Computed values

cubic Pb7SnTe8 in Fm-3m by GW (G0W0 from r2SCAN) → calculated smallest valence-to-conduction band gap at the same k-point 0.702 eV
monoclinic BaGeAs2O8 in C2/m, +1.6% equibiaxial strain in (001), other strain components zero by DFT-HSE06 → calculated smallest valence-to-conduction band gap at the same k-point 4.922 eV, median photon energy of the optical transitions 12.04 eV
C14H14N4O6 in P-1, -1.5% uniaxial strain along [100] by HSE06+D3(BJ) → calculated smallest valence-to-conduction band gap at the same k-point 3.493 eV
tetragonal CdAs2 (cadmium diarsenide) in I4122, biaxial ε∥ = -1%, (110) plane by WC → calculated smallest valence-to-conduction band gap at the same k-point 0.924 eV
Te2Se in R3m, -2.4% biaxial strain in the (0001) plane by PBEsol+D3 → calculated smallest valence-to-conduction band gap at the same k-point 0.779 eV
rhombohedral Al6N5Sb in R3 by r2SCAN0 → calculated smallest valence-to-conduction band gap at the same k-point 3.288 eV
rhombohedral BaMgSeSO8 in R3, P = 10 GPa by DFT-HSE06 → calculated smallest valence-to-conduction band gap at the same k-point 6.832 eV
AsAl4B3N8 in P3m1 by GW (G0W0 from r2SCAN) → calculated smallest valence-to-conduction band gap at the same k-point 2.510 eV
BaCaNH in P63mc by HLE17 → calculated smallest valence-to-conduction band gap at the same k-point 2.426 eV
Lu2TaN3O in Immm by DFT-HSE06 → calculated smallest valence-to-conduction band gap at the same k-point 1.212 eV, direction-averaged hole mass mh (harmonic mean) 0.281 m_e
CsCl-type strontium telluride in Pm-3m, P = 2 GPa by M06-SX → calculated smallest valence-to-conduction band gap at the same k-point 0.989 eV, direction-averaged hole mass mh (harmonic mean) 0.260 m_e, median photon energy of the optical transitions 5.599 eV [expt.: SrTe (Fm-3m) at ambient pressure: smallest direct gap = 3.6 eV (optical spectroscopy)]
cubic TiPdPb in F-43m by r2SCAN0 → calculated smallest valence-to-conduction band gap at the same k-point 2.377 eV
trigonal Sc6AsN5 in P31m by DFT-HSE06 → calculated smallest valence-to-conduction band gap at the same k-point 2.750 eV
PbCd2S3 in P3m1 by DFT-PBEsol → calculated smallest valence-to-conduction band gap at the same k-point 1.463 eV
cubic SiO2 (silica) in Ia-3d, +1.5% equibiaxial strain in (111), other strain components zero by DD-PBE0 → calculated smallest valence-to-conduction band gap at the same k-point 10.55 eV [expt.: unstrained SiO2 (P42/mnm): optical gap = 8.75 eV (single crystal, 290 K, optical absorption threshold)]
weberite-type La3NbO7 in Pnma by HSE12 → calculated smallest valence-to-conduction band gap at the same k-point 4.942 eV